LDA predicts that Sc2SbBi (space group P63/mmc) has a c33 of 116.4 GPa, a c44 of 63.91 GPa, an isotropic Poisson ratio (VRH) of 0.272, a longitudinal sound velocity vl (polycrystalline) of 4.228 km s⁻¹, an isotropic aggregate VS of 2.368 km s⁻¹ and an elastic Debye temperature θD of 269.2 K. HSE06 gives LaNb₂Al₄ (space group I4/mmm) a c33 of 197.4 GPa, a c44 of 64.22 GPa, an isotropic Poisson ratio (VRH) of 0.235, a longitudinal sound velocity vl (polycrystalline) of 6.263 km s⁻¹, an isotropic aggregate VS of 3.688 km s⁻¹ and an elastic Debye temperature θD of 452.9 K. PBEsol gives Zr₄PdAu (space group P4/mmm) a c33 of 152.9 GPa, a c44 of 72.46 GPa, an isotropically averaged Drude plasma energy of 3.811 eV, a ħω_p,ab of 4.051 eV, an unscreened plasma frequency along c of 3.278 eV and a directionally averaged resistivity–mean free path product of 17.40 10⁻¹⁶ Ω m². r2SCAN gives ordered BaS₀.₅Se₀.₅ (space group R3̄m) a c33 of 64.13 GPa, a c44 of 31.73 GPa, an isotropic Poisson ratio (VRH) of 0.250, a longitudinal sound velocity vl (polycrystalline) of 3.984 km s⁻¹, an isotropic aggregate VS of 2.300 km s⁻¹ and an elastic Debye temperature θD of 232.8 K. PBEsol gives TiNb₄ (space group R3̄m) a c33 of 220.0 GPa, a c44 of 43.07 GPa, an isotropic Poisson ratio (VRH) of 0.392, a longitudinal sound velocity vl (polycrystalline) of 5.210 km s⁻¹, an isotropic aggregate VS of 2.193 km s⁻¹ and an elastic Debye temperature θD of 285.4 K. PBEsol gives RaPbTeO₆ (space group P312) a c33 of 89.07 GPa, a c44 of 30.60 GPa, an isotropic Poisson ratio (VRH) of 0.323, a longitudinal sound velocity vl (polycrystalline) of 4.151 km s⁻¹, an isotropic aggregate VS of 2.123 km s⁻¹ and an elastic Debye temperature θD of 274.5 K. PBEsol predicts that W2Ti2CuAl3 (space group P4mm) has a c33 of 237.9 GPa, a c44 of 66.77 GPa and an isotropic Poisson ratio (VRH) of 0.353. PBEsol predicts that Ir₂CuAl₆ (space group P3̄m1) has a c33 of 188.3 GPa, a c44 of 36.87 GPa, an isotropic Poisson ratio (VRH) of 0.359, a longitudinal sound velocity vl (polycrystalline) of 5.093 km s⁻¹, an isotropic aggregate VS of 2.390 km s⁻¹ and an elastic Debye temperature θD of 315.2 K. PBEsol predicts that SrNi2Zn3 (space group P6/mmm) has a c33 of 168.3 GPa, a c44 of 51.71 GPa, an isotropically averaged Drude plasma energy of 5.634 eV, a ħω_p,ab of 4.678 eV, an unscreened plasma frequency along c of 7.175 eV and a directionally averaged resistivity–mean free path product of 9.849 10⁻¹⁶ Ω m². HSE06 predicts that Y₃CoAl₃Sn₂ (space group P6̄2m) has a c33 of 166.7 GPa, a c44 of 87.58 GPa, an isotropic Poisson ratio (VRH) of 0.204, a longitudinal sound velocity vl (polycrystalline) of 5.462 km s⁻¹, an isotropic aggregate VS of 3.332 km s⁻¹ and an elastic Debye temperature θD of 395.8 K. HSE03 gives YOs2GeAs (space group I4mm) a c33 of 277.9 GPa, a c44 of 77.35 GPa, an isotropic Poisson ratio (VRH) of 0.275, a longitudinal sound velocity vl (polycrystalline) of 5.013 km s⁻¹, an isotropic aggregate VS of 2.794 km s⁻¹ and an elastic Debye temperature θD of 356.4 K. PBEsol gives In₅ScN₆ (space group P31m) a c33 of 206.0 GPa, a c44 of 47.24 GPa, an isotropic Poisson ratio (VRH) of 0.337, a longitudinal sound velocity vl (polycrystalline) of 5.670 km s⁻¹, an isotropic aggregate VS of 2.811 km s⁻¹ and an elastic Debye temperature θD of 378.8 K. HSE06 predicts that CaIr₂SiSn (space group I4mm) has a c33 of 171.1 GPa, a c44 of 64.24 GPa, an isotropic Poisson ratio (VRH) of 0.251, a longitudinal sound velocity vl (polycrystalline) of 4.694 km s⁻¹, an isotropic aggregate VS of 2.705 km s⁻¹ and an elastic Debye temperature θD of 335.7 K. HISS predicts that LaZnSi (space group I4₁md) has a c33 of 192.8 GPa, a c44 of 69.12 GPa, an isotropic Poisson ratio (VRH) of 0.183, a longitudinal sound velocity vl (polycrystalline) of 5.470 km s⁻¹, an isotropic aggregate VS of 3.408 km s⁻¹ and an elastic Debye temperature θD of 396.1 K. PBEsol gives RbBaSrO6I (space group R3) a c33 of 97.92 GPa, a c44 of 18.11 GPa, an isotropic Poisson ratio (VRH) of 0.296, a longitudinal sound velocity vl (polycrystalline) of 3.962 km s⁻¹, an isotropic aggregate VS of 2.135 km s⁻¹ and an elastic Debye temperature θD of 269.6 K. rVV10 gives VZnSe₂ (space group P4̄m2) a c33 of 28.10 GPa, a c44 of 13.59 GPa, a frequency of the highest optical mode at Γ in the computed cell of 235.1 cm-1, a maximum spin magnetic moment on a single atom of 2.402 μ_B and an isotropic Poisson ratio (VRH) of 0.256. PBEsol predicts that Y₂SnMoO₈ (space group I4̄) has a c33 of 210.0 GPa, a c44 of 28.28 GPa, an isotropic Poisson ratio (VRH) of 0.396, a longitudinal sound velocity vl (polycrystalline) of 5.499 km s⁻¹, an isotropic aggregate VS of 2.279 km s⁻¹ and an elastic Debye temperature θD of 332.7 K. PBEsol gives KYIn₂I₆ (space group R3) a c33 of 11.06 GPa, a c44 of 4.49 GPa, a frequency of the highest optical mode at Γ in the computed cell of 155.6 cm-1, an isotropic Poisson ratio (VRH) of 0.402, a longitudinal sound velocity vl (polycrystalline) of 1.896 km s⁻¹ and an isotropic aggregate VS of 0.768 km s⁻¹. LDA gives ordered In₀.₂₅Ga₀.₂₅Al₀.₅Sb (space group P4̄m2) a c33 of 81.04 GPa, a c44 of 37.41 GPa, an isotropic Poisson ratio (VRH) of 0.267, a Vickers hardness HV from an empirical formula of 4.499 GPa, a longitudinal sound velocity vl (polycrystalline) of 4.280 km s⁻¹ and an isotropic aggregate VS of 2.415 km s⁻¹. HSE06 gives La₂LiCuSi₂ (space group P6̄m2) a c33 of 104.5 GPa, a c44 of 51.11 GPa, an isotropic Poisson ratio (VRH) of 0.214, a longitudinal sound velocity vl (polycrystalline) of 5.213 km s⁻¹, an isotropic aggregate VS of 3.144 km s⁻¹ and an elastic Debye temperature θD of 368.1 K. PBEsol predicts that BaRuAs2 (space group R-3m) has a c33 of 105.3 GPa, a c44 of 43.19 GPa, an isotropically averaged Drude plasma energy of 3.375 eV, a ħω_p,ab of 3.957 eV, an unscreened plasma frequency along c of 1.689 eV and a directionally averaged resistivity–mean free path product of 20.72 10⁻¹⁶ Ω m². HSE06 gives Ta2NbC2Si (space group I4mm) a c33 of 368.6 GPa, a c44 of 87.61 GPa, an isotropic Poisson ratio (VRH) of 0.257, a longitudinal sound velocity vl (polycrystalline) of 6.215 km s⁻¹, an isotropic aggregate VS of 3.555 km s⁻¹ and an elastic Debye temperature θD of 488.9 K. PBEsol predicts that Mo₆IrCu (space group P4/mmm) has a c33 of 333.5 GPa, a c44 of 157.4 GPa, an isotropic Poisson ratio (VRH) of 0.343, a longitudinal sound velocity vl (polycrystalline) of 5.837 km s⁻¹, an isotropic aggregate VS of 2.857 km s⁻¹ and an elastic Debye temperature θD of 390.5 K. PBEsol gives Zr₆Ga₂Al (space group P6̄2m) a c33 of 138.3 GPa, a c44 of 39.56 GPa, an isotropic Poisson ratio (VRH) of 0.343, a longitudinal sound velocity vl (polycrystalline) of 4.988 km s⁻¹, an isotropic aggregate VS of 2.441 km s⁻¹ and an elastic Debye temperature θD of 299.4 K. HSE06 gives PbGe3 (space group I-42d) a c33 of 89.90 GPa, a c44 of 47.43 GPa, an isotropic Poisson ratio (VRH) of 0.219, a longitudinal sound velocity vl (polycrystalline) of 4.006 km s⁻¹, an isotropic aggregate VS of 2.404 km s⁻¹ and an elastic Debye temperature θD of 264.1 K. HSE12 gives PbGe₇ (space group P4̄m2) a c33 of 113.0 GPa, a c44 of 57.07 GPa, an isotropic Poisson ratio (VRH) of 0.208, a longitudinal sound velocity vl (polycrystalline) of 4.620 km s⁻¹, an isotropic aggregate VS of 2.805 km s⁻¹ and an elastic Debye temperature θD of 316.7 K. PBEsol predicts that Y₃IrPd₂Al₃ (space group P6̄2m) has a c33 of 143.7 GPa, a c44 of 46.79 GPa, an isotropic Poisson ratio (VRH) of 0.366, a longitudinal sound velocity vl (polycrystalline) of 4.575 km s⁻¹, an isotropic aggregate VS of 2.101 km s⁻¹ and an elastic Debye temperature θD of 263.1 K. PBEsol gives Ni₄Ga₃Ge (space group P4/mmm) a c33 of 201.0 GPa, a c44 of 57.94 GPa, an isotropic Poisson ratio (VRH) of 0.386, a longitudinal sound velocity vl (polycrystalline) of 5.030 km s⁻¹, an isotropic aggregate VS of 2.171 km s⁻¹ and an elastic Debye temperature θD of 318.8 K. PBEsol gives alpha-titanium a c33 of 200.1 GPa, a c44 of 41.86 GPa, an isotropic Poisson ratio (VRH) of 0.332, a longitudinal sound velocity vl (polycrystalline) of 6.133 km s⁻¹, an isotropic aggregate VS of 3.077 km s⁻¹ and an elastic Debye temperature θD of 402.6 K. As measured, Ti (P63/mmc) has a C33 of 180.7 GPa (single crystal, 300 K), a C44 of 46.5 GPa (single crystal), a Poisson's ratio of 0.32 (298 K), a longitudinal speed of sound of 5.99 km/s (298 K), a transverse speed of sound of 3.125 km/s (polycrystal, 295 K) and a Debye temperature of 425 K (calorimetric, low-temperature specific heat). PBEsol gives MgVPd₂ (space group P4/mmm) a c33 of 209.8 GPa, a c44 of 94.25 GPa, an isotropically averaged Drude plasma energy of 4.819 eV, a ħω_p,ab of 4.870 eV, an unscreened plasma frequency along c of 4.716 eV and a directionally averaged resistivity–mean free path product of 10.22 10⁻¹⁶ Ω m². PBEsol predicts that Pb₂CGe (space group P6₃mc) has a c33 of 102.1 GPa, a c44 of 16.64 GPa, an isotropic Poisson ratio (VRH) of 0.354, a longitudinal sound velocity vl (polycrystalline) of 3.103 km s⁻¹, an isotropic aggregate VS of 1.474 km s⁻¹ and an elastic Debye temperature θD of 169.7 K. PBEsol gives La₂RhNiB₂N₂ (space group P4̄m2) a c33 of 287.8 GPa, a c44 of 71.38 GPa, an isotropic Poisson ratio (VRH) of 0.308, a longitudinal sound velocity vl (polycrystalline) of 6.009 km s⁻¹, an isotropic aggregate VS of 3.167 km s⁻¹ and an elastic Debye temperature θD of 446.8 K.